Calculated properties

## CaCu₄In (space group F-43m, No. 216), uniaxial [001] strain of +0.75%
WC results
DOS near E_F (about ±0.2 eV): 0.484 states/eV per atom

## Mn₂FeZn (space group P4/mmm, No. 123)
GGA-PBEsol results
bulk modulus B_0: 187 GPa

## Sr₂YAgTe₄ (space group P2/m, No. 10)
r2SCAN+SOC results
average electron effective mass: 0.39 m_0

## AgGeSeS₂ (space group C2/m, No. 12)
rVV10 results
DOS near E_F (about ±0.2 eV): 0.572 states/eV per atom
Voigt–Reuss–Hill shear modulus: 11.88 GPa
modulus of elasticity (Hill average): 31.50 GPa
Poisson's ratio (Voigt–Reuss–Hill average): 0.326

## Tl₂CdGeS₄ (space group I-42m, No. 121)
r²SCAN results
V/N: 25.2 Å^3/atom

## NaInS2 (space group P3m1)
PET-OMat-S (machine-learned potential) results
V/N: 23.8 Å^3/atom
lab value: NaInS2 (R-3m): volume = 20.76 Å³/atom (diffraction)

## CdV₂O₄ (space group Fd-3m, No. 227)
GGA-PBEsol results
remark: not the ground state
ΔH_f: -1.92 eV per atom

## Bi₂GeO₅ (space group Cmc2₁, No. 36)
GGA-PBEsol results
frequency of the lowest Γ-point optical mode (negative values denote imaginary frequencies): 60.96 1/cm
direction-averaged optical dielectric constant: 5.433
direction-averaged n(0): 2.331

## SrAgLaIn (space group P4mm, No. 99), in the unit cell of SrMgLaIn
GGA-PBEsol results
remark: doubtful
average Fermi velocity: 2.760 10⁵ m/s

## magnesium metaphosphate (MgP₂O₆) (space group P-31m, No. 162)
AFQMC results
cohesive energy E_c: 5.225 eV per atom

## ZrMoSe₂Te₂ (space group P2/m, No. 10)
HSE results
DOS near E_F (about ±0.2 eV): 0.295 states/eV per atom
spin polarization near the Fermi level: 37.06 %
maximum site-projected spin moment: 1.512 μ_B

## MgCd5Se6 (space group C222)
RS-DDH results
calculated minimum direct energy gap: 1.974 eV